- FrTl3I4 (Cmmm), neutral Tl-on-I antisite (next to 1 Fr and 5 Tl), 32-atom cell: DFT-r2SCAN total magnetic moment per cell 2 μ_B
- rutile-type SiO<sub>2</sub>, (100) facet, 4.2 Å film: DFT-PBEsol electron affinity 4.17 eV; vs lab value: SiO2 (amorphous): electron affinity 0.9 eV (300 K, approximate)
- Ru<sub>4</sub>FeAl<sub>5</sub> (P4/mmm, no. 123), (110) facet, 4.2 Å film: DFT-PBEsol calculated energy gap 0.00 eV
- Pt<sub>3</sub>Sn (P6<sub>3</sub>/mmc, no. 194), (0001) facet, 6.9 Å film: HSE12s workfunction 5.23 eV
- SnSe (I4/mmm, no. 139), (110) facet, 6.0 Å film: DFT-PBEsol electron affinity 4.00 eV; vs lab value: SnSe (orthorhombic (GeS-type, Pnma)): electron affinity 4.03 eV ((100) face, photoemission plus optical absorption)
- Zn<sub>2</sub>Si<sub>2</sub>Bi<sub>3</sub>P (P1, no. 1): DFT-PBEsol lattice parameter a 5.977 angstrom, unit cell dimension b 6.077 angstrom, cell length c 7.209 angstrom, mass density 6.564 g/cm3, average nearest-neighbor distance 2.453 angstrom, mean interatomic distance between phosphorus and its 4 nearest neighbouring atoms 2.323 angstrom
- Zr2GaSeS3 (C2/m): DFT-r2SCAN (remark: doubtful: it includes the strain energy of another functional's geometry) alloy formation enthalpy from the P2/m parent compounds Zr<sub>2</sub>GaSe<sub>4</sub> and Zr<sub>2</sub>GaS<sub>4</sub> 2.234 meV/atom
- Sr6Se2TeS3 (Cm): r2SCAN+SOC (remark: doubtful: it includes the strain energy of another functional's geometry) alloy formation enthalpy from the P-3m1 parent compounds Sr<sub>3</sub>SeTe<sub>2</sub> and Sr<sub>3</sub>SeS<sub>2</sub> 22.82 meV/atom
- L21 TiRu<sub>2</sub>Si, (110) facet, 10.5 Å film: PET-MAD-S 1.6 (machine-learned potential) surface energy 2.74 J m-2
- RuB (P63/mmc), (10-10) surface, 12.3 Å film: DFT-r2SCAN surface energy 2.20 J m-2
- GdNiO<sub>3</sub> (R-3c, no. 167), Ti-for-Gd substitution (Ti<sub>Gd</sub>), 1 in 8: DFT-HSE06 (remark: doubtful: it includes the strain energy of another functional's geometry) substitutional energy 0.52 eV
- AgCuAl<sub>4</sub> (P3m1, no. 156), (11-20) facet, 7.1 Å film: DFT-HSE06 (remark: doubtful) workfunction 4.07 eV
- ordered Mg<sub>0.2</sub>Zn<sub>0.8</sub>Se<sub>0.2</sub>Te<sub>0.1</sub>S<sub>0.7</sub> (Pm, no. 6): DFT (LDA) orientationally averaged effective hole mass (harmonic average) 0.353 mₑ
- ordered Ga<sub>0.5</sub>Al<sub>0.5</sub>As<sub>0.5</sub>Sb<sub>0.5</sub> (Pmm2, no. 25), (100) facet, 10.5 Å film: DFT-r2SCAN electron affinity 4.16 eV
- La<sub>2</sub>Ir<sub>3</sub>Ga (R-3m, no. 166), neutral Ga vacancy defect (v<sub>Ga</sub>), 24-atom cell: r2SCAN+rVV10 electronic DOS in a window of about ±0.4 eV centered on the Fermi energy 0.528 states/eV per atom
- NbWS<sub>2</sub>Se<sub>2</sub> (P3m1, no. 156), I-for-Se substitution (I<sub>Se</sub>) (site 3 of 4), 1 in 16: r2SCAN+rVV10 lattice parameter a 3.318 angstrom, cell length c 25.58 angstrom, average distance from the dopant site to its 3 nearest neighbors 2.821 angstrom, relative change in volume per atom 1.098 %